Simulation summary

Na4Cu6O5 (P31c), temperature: 300 / Boltzmann equation in the hybrid HSE06 / average lattice thermal conductivity at room temperature from the Boltzmann transport equation (HSE06) 0.94 W/mK / min. principal κL (300 K, BTE, HSE06) 0.91 W/mK / ratio of maximum to minimum directional lattice thermal conductivity at room temperature from the Boltzmann transport equation with HSE06 1.10 / mean relative phonon linewidth at room temperature (HSE06) 6.8 % / relative coherence contribution to the lattice thermal conductivity at room temperature (HSE06) 38 %
sodium aurate (C2/m), temperature: 300 / Boltzmann equation in the hybrid HSE06 / average lattice thermal conductivity at room temperature from the Boltzmann transport equation (HSE06) 15.46 W/mK / smallest eigenvalue of the HSE06 κl tensor at room temperature 2.88 W/mK / κL,max/κL,min (HSE06, 300 K) 13.6 / mean relative phonon linewidth at room temperature (HSE06) 2.8 % / κC/(κP + κC) at room temperature (phonon BTE, HSE06) 1.00 %
ZnAlON (P3m1), temperature: 300, grain: 20 / Boltzmann equation in the hybrid HSE06 / average lattice thermal conductivity at room temperature from the Boltzmann transport equation (HSE06) 59.73 W/mK / min. principal κL (300 K, BTE, HSE06) 47.18 W/mK / ratio of maximum to minimum directional lattice thermal conductivity at room temperature from the Boltzmann transport equation with HSE06 1.40 / mean frequency-normalised phonon linewidth at room temperature from HSE06 Boltzmann transport 0.54 % / κC/(κP + κC) at room temperature (phonon BTE, HSE06) 0.11 % / directionally averaged HSE06 κL at room temperature with 20 nm grains 13.1 W/mK
GaGe8As (R3m), temperature: 300 / Boltzmann equation in the hybrid HSE06 / average lattice thermal conductivity at room temperature from the Boltzmann transport equation (HSE06) 43.09 W/mK / min. principal κL (300 K, BTE, HSE06) 37.08 W/mK / ratio of maximum to minimum directional lattice thermal conductivity at room temperature from the Boltzmann transport equation with HSE06 1.24 / mean frequency-normalised phonon linewidth at room temperature from HSE06 Boltzmann transport 0.45 % / κC/(κP + κC) at room temperature (phonon BTE, HSE06) 0.47 %
HgAl2SiAs4 (I-42m), temperature: 300, grain: 50 / Boltzmann equation in the hybrid HSE06 / average lattice thermal conductivity at room temperature from the Boltzmann transport equation (HSE06) 8.71 W/mK / min. principal κL (300 K, BTE, HSE06) 8.06 W/mK / ratio of maximum to minimum directional lattice thermal conductivity at room temperature from the Boltzmann transport equation with HSE06 1.12 / mean frequency-normalised phonon linewidth at room temperature from HSE06 Boltzmann transport 0.66 % / κC/(κP + κC) at room temperature (phonon BTE, HSE06) 0.84 % / directionally averaged HSE06 κL at room temperature with 50 nm grains 3.3 W/mK
KGa5SnP6 (P3m1), temperature: 300 / Boltzmann equation in the hybrid HSE06 / average lattice thermal conductivity at room temperature from the Boltzmann transport equation (HSE06) 13.60 W/mK / smallest eigenvalue of the HSE06 κl tensor at room temperature 2.77 W/mK / κL,max/κL,min (HSE06, 300 K) 6.9 / mean relative phonon linewidth at room temperature (HSE06) 0.6 % / κC/(κP + κC) at room temperature (phonon BTE, HSE06) 0.66 %
vanadium(III) oxyfluoride (I4/m), temperature: 300 / Boltzmann equation in the hybrid HSE06 (remark: without scattering by spins, k-mesh untested) / average lattice thermal conductivity at room temperature from the Boltzmann transport equation (HSE06) 13.18 W/mK / min. principal κL (300 K, BTE, HSE06) 7.25 W/mK / ratio of maximum to minimum directional lattice thermal conductivity at room temperature from the Boltzmann transport equation with HSE06 3.46
MgNiO2 (P4/mmm), temperature: 300 / Boltzmann equation in the hybrid HSE06 (remark: without scattering by spins) / average lattice thermal conductivity at room temperature from the Boltzmann transport equation (HSE06) 42.81 W/mK / smallest eigenvalue of the HSE06 κl tensor at room temperature 40.0 W/mK / ratio of maximum to minimum directional lattice thermal conductivity at room temperature from the Boltzmann transport equation with HSE06 1.11
LaScP2O2N4 (C2/c), temperature: 300 / Boltzmann equation in the hybrid HSE06 / average lattice thermal conductivity at room temperature from the Boltzmann transport equation (HSE06) 9.51 W/mK / min. principal κL (300 K, BTE, HSE06) 5.90 W/mK / ratio of maximum to minimum directional lattice thermal conductivity at room temperature from the Boltzmann transport equation with HSE06 2.19 / mean frequency-normalised phonon linewidth at room temperature from HSE06 Boltzmann transport 1.06 % / κC/(κP + κC) at room temperature (phonon BTE, HSE06) 3.97 %
AcHO (F-43m), temperature: 300 / Boltzmann equation in the hybrid HSE06 / average lattice thermal conductivity at room temperature from the Boltzmann transport equation (HSE06) 20.47 W/mK / min. principal κL (300 K, BTE, HSE06) 20.47 W/mK / ratio of maximum to minimum directional lattice thermal conductivity at room temperature from the Boltzmann transport equation with HSE06 1.00 / mean frequency-normalised phonon linewidth at room temperature from HSE06 Boltzmann transport 2.29 % / κC/(κP + κC) at room temperature (phonon BTE, HSE06) 0.52 %
triclinic bismuth nickelate, temperature: 300 / Boltzmann equation in the hybrid HSE06 (remark: without scattering by spins) / average lattice thermal conductivity at room temperature from the Boltzmann transport equation (HSE06) 2.39 W/mK / min. principal κL (300 K, BTE, HSE06) 1.87 W/mK / ratio of maximum to minimum directional lattice thermal conductivity at room temperature from the Boltzmann transport equation with HSE06 1.62
NdBiTeO6 (P2_12_12_1), temperature: 300 / Boltzmann equation in the hybrid HSE06 / average lattice thermal conductivity at room temperature from the Boltzmann transport equation (HSE06) 1.67 W/mK / min. principal κL (300 K, BTE, HSE06) 1.59 W/mK / ratio of maximum to minimum directional lattice thermal conductivity at room temperature from the Boltzmann transport equation with HSE06 1.09 / mean frequency-normalised phonon linewidth at room temperature from HSE06 Boltzmann transport 2.67 % / κC/(κP + κC) at room temperature (phonon BTE, HSE06) 23.56 %
Pd3SnO8 (P2/m), temperature: 300 / Boltzmann equation in the hybrid HSE06 / average lattice thermal conductivity at room temperature from the Boltzmann transport equation (HSE06) 47.51 W/mK / min. principal κL (300 K, BTE, HSE06) 5.49 W/mK / ratio of maximum to minimum directional lattice thermal conductivity at room temperature from the Boltzmann transport equation with HSE06 18.84 / mean frequency-normalised phonon linewidth at room temperature from HSE06 Boltzmann transport 0.41 % / κC/(κP + κC) at room temperature (phonon BTE, HSE06) 0.76 %
PtVO4 (I4_1md), temperature: 300 / Boltzmann equation in the hybrid HSE06 (remark: without scattering by spins) / average lattice thermal conductivity at room temperature from the Boltzmann transport equation (HSE06) 21.77 W/mK / min. principal κL (300 K, BTE, HSE06) 18.67 W/mK / ratio of maximum to minimum directional lattice thermal conductivity at room temperature from the Boltzmann transport equation with HSE06 1.50
ZnHfN2 (P3m1), temperature: 300 / Boltzmann equation in the hybrid HSE06 / average lattice thermal conductivity at room temperature from the Boltzmann transport equation (HSE06) 9.90 W/mK / smallest eigenvalue of the HSE06 κl tensor at room temperature 8.20 W/mK / ratio of maximum to minimum directional lattice thermal conductivity at room temperature from the Boltzmann transport equation with HSE06 1.30 / mean frequency-normalised phonon linewidth at room temperature from HSE06 Boltzmann transport 2.92 % / κC/(κP + κC) at room temperature (phonon BTE, HSE06) 2.03 %
BaNiO3 (P63cm), temperature: 300 / Boltzmann equation in the hybrid HSE06 / average lattice thermal conductivity at room temperature from the Boltzmann transport equation (HSE06) 14.63 W/mK / min. principal κL (300 K, BTE, HSE06) 2.38 W/mK / ratio of maximum to minimum directional lattice thermal conductivity at room temperature from the Boltzmann transport equation with HSE06 16.45 / mean frequency-normalised phonon linewidth at room temperature from HSE06 Boltzmann transport 1.40 % / κC/(κP + κC) at room temperature (phonon BTE, HSE06) 5.00 %
SrCu2O2 (I4_1/amd), temperature: 300 / Boltzmann equation in the hybrid HSE06 / average lattice thermal conductivity at room temperature from the Boltzmann transport equation (HSE06) 2.44 W/mK / min. principal κL (300 K, BTE, HSE06) 2.38 W/mK / ratio of maximum to minimum directional lattice thermal conductivity at room temperature from the Boltzmann transport equation with HSE06 1.08 / mean frequency-normalised phonon linewidth at room temperature from HSE06 Boltzmann transport 6.85 % / κC/(κP + κC) at room temperature (phonon BTE, HSE06) 14.34 %
AgGaGe2AsP3 (P1), temperature: 300, grain: 50 / Boltzmann equation in the hybrid HSE06 / average lattice thermal conductivity at room temperature from the Boltzmann transport equation (HSE06) 14.94 W/mK / min. principal κL (300 K, BTE, HSE06) 13.25 W/mK / ratio of maximum to minimum directional lattice thermal conductivity at room temperature from the Boltzmann transport equation with HSE06 1.24 / mean frequency-normalised phonon linewidth at room temperature from HSE06 Boltzmann transport 0.71 % / κC/(κP + κC) at room temperature (phonon BTE, HSE06) 0.37 % / directionally averaged HSE06 κL at room temperature with 50 nm grains 4.1 W/mK
Ba2TaVO6 (I4/mmm), temperature: 300, grain: 50 / Boltzmann equation in the hybrid HSE06 (remark: without scattering by spins) / average lattice thermal conductivity at room temperature from the Boltzmann transport equation (HSE06) 7.56 W/mK / min. principal κL (300 K, BTE, HSE06) 6.48 W/mK / ratio of maximum to minimum directional lattice thermal conductivity at room temperature from the Boltzmann transport equation with HSE06 1.25 / directionally averaged HSE06 κL at room temperature with 50 nm grains 4.4 W/mK
Sr3PbHf4Ge4O20 (P2), temperature: 300 / Boltzmann equation in the hybrid HSE06 / average lattice thermal conductivity at room temperature from the Boltzmann transport equation (HSE06) 1.54 W/mK / mean relative phonon linewidth at room temperature (HSE06) 3.5 % / κC/(κP + κC) at room temperature (phonon BTE, HSE06) 35.01 %
LaSiO2N (P4/mmm), temperature: 300, grain: 20 / Boltzmann equation in the hybrid HSE06 / average lattice thermal conductivity at room temperature from the Boltzmann transport equation (HSE06) 11.01 W/mK / min. principal κL (300 K, BTE, HSE06) 10.42 W/mK / ratio of maximum to minimum directional lattice thermal conductivity at room temperature from the Boltzmann transport equation with HSE06 1.17 / mean frequency-normalised phonon linewidth at room temperature from HSE06 Boltzmann transport 3.10 % / κC/(κP + κC) at room temperature (phonon BTE, HSE06) 5.00 % / directionally averaged HSE06 κL at room temperature with 20 nm grains 6.1 W/mK
aluminum tantalate (I4_1md), temperature: 300 / Boltzmann equation in the hybrid HSE06 / average lattice thermal conductivity at room temperature from the Boltzmann transport equation (HSE06) 10.85 W/mK / smallest eigenvalue of the HSE06 κl tensor at room temperature 10.6 W/mK / ratio of maximum to minimum directional lattice thermal conductivity at room temperature from the Boltzmann transport equation with HSE06 1.03 / mean frequency-normalised phonon linewidth at room temperature from HSE06 Boltzmann transport 1.93 % / κC/(κP + κC) at room temperature (phonon BTE, HSE06) 4.50 %; vs experimental value: AlTaO4 (C2/m): thermal conductivity 3.9 W/(m K) (polycrystal, 94.5% dense, 298 K, laser flash with DSC heat capacity)
Sc10O6Se9 (C2/m), temperature: 300 / Boltzmann equation in the hybrid HSE06 / average lattice thermal conductivity at room temperature from the Boltzmann transport equation (HSE06) 3.49 W/mK / min. principal κL (300 K, BTE, HSE06) 2.97 W/mK / ratio of maximum to minimum directional lattice thermal conductivity at room temperature from the Boltzmann transport equation with HSE06 1.33 / mean frequency-normalised phonon linewidth at room temperature from HSE06 Boltzmann transport 2.46 % / κC/(κP + κC) at room temperature (phonon BTE, HSE06) 11.89 %
CuB3SeS3 (C2/m), temperature: 300 / Boltzmann equation in the hybrid HSE06 / average lattice thermal conductivity at room temperature from the Boltzmann transport equation (HSE06) 4.76 W/mK / min. principal κL (300 K, BTE, HSE06) 2.19 W/mK / ratio of maximum to minimum directional lattice thermal conductivity at room temperature from the Boltzmann transport equation with HSE06 3.72 / mean frequency-normalised phonon linewidth at room temperature from HSE06 Boltzmann transport 2.80 % / κC/(κP + κC) at room temperature (phonon BTE, HSE06) 5.54 %